First-principles data

Pt₂GeSi (space group P2₁/c), (001) surface plane, slab thickness = 7.3 Å | PBEsol | work function: 4.86 eV
Cu3Al (space group Pmmn), (100) surface, 4.2 Å film | PBEsol+D3(BJ) | work function: 4.72 eV
B2 CoFe, (110) surface plane, slab thickness = 6.0 Å | PBE | work function: 4.87 eV
CuIn4 (space group Ccce), (110) surface, 8.2 Å film | r²SCAN | work function: 4.01 eV
Hf₂RuNi (space group P4/mmm), (110) surface plane, slab thickness = 4.5 Å | PBE | work function: 3.85 eV
W₂Co₂CSe (space group Pmn2₁), (100) surface plane, slab thickness = 3.8 Å | PBEsol | work function: 4.73 eV
FeSe (space group P4/nmm), sheet, 3 layers | PBE (remark: doubtful) | work function: 4.33 eV; vs experiment: FeSe (P4/nmm): work function 5.05 eV (on the (001) face, by laser photoemission, on a cleaved crystal)
ZrTiSi₄ (space group Pmmn), (010) surface plane, slab thickness = 5.4 Å | LDA | work function: 4.60 eV
fcc elemental rhodium, (111) surface plane, slab thickness = 4.4 Å | PBEsol | work function: 5.28 eV; vs experiment: work function 5.6 eV ((111) face)
TiCrO4 (space group Cmmm), (010) surface, 9.7 Å film | PBE | work function: 5.85 eV
zirconium sulfocarbide MAX phase, (112̄0) surface plane, slab thickness = 6.8 Å | PBE | work function: 3.35 eV
TaW (space group Cmmm), (100) surface plane, slab thickness = 4.9 Å | PBE | work function: 3.72 eV
orthorhombic NiGe (space group Pnma), (001) surface, 8.6 Å film | LDA | work function: 4.60 eV
nickel monosilicide (NiSi) (space group Pmmn), (010) surface plane, slab thickness = 6.5 Å | r²SCAN | work function: 4.91 eV; vs experiment: NiSi (Pnma): work function 4.84 eV
HfTiC (space group R3m), (112̄0) surface plane, slab thickness = 7.9 Å | vdW-DF-C09 | work function: 2.80 eV
CrMnTe2 (space group P4/mmm), (110) surface, 8.6 Å film | PBE | work function: 4.07 eV
Janus PtSSe (space group P3m1), nanosheet, 4-layer slab | r²SCAN (remark: doubtful) | work function: 5.83 eV
GeSSe, nanosheet, at an in-plane biaxial strain of -1% | LDA (remark: doubtful) | work function: 6.04 eV
HfZrNiP (space group P2₁/m), (010) surface plane, slab thickness = 7.2 Å | PBEsol | work function: 3.71 eV
dihafnium sulfide (Hf₂S) (space group P6₃/mmc), (101̄0) surface plane, slab thickness = 8.8 Å | vdW-DF-cx | work function: 3.52 eV
Ti2GeSi3 (space group C2), (100) surface, 6.3 Å film | PBEsol | work function: 4.28 eV
TiMoN₂ (space group P3̄m1), (101̄0) surface plane, slab thickness = 4.9 Å | PBEsol | work function: 4.40 eV
CuGaSTe (space group Pm), sheet, 2 layers | PBE+D3(BJ) (remark: doubtful) | work function: 4.72 eV
In (space group Cmce), (001) surface, 5.1 Å film | PBE+D3(BJ) | work function: 4.01 eV; vs experiment: In (I4/mmm): work function 4.12 eV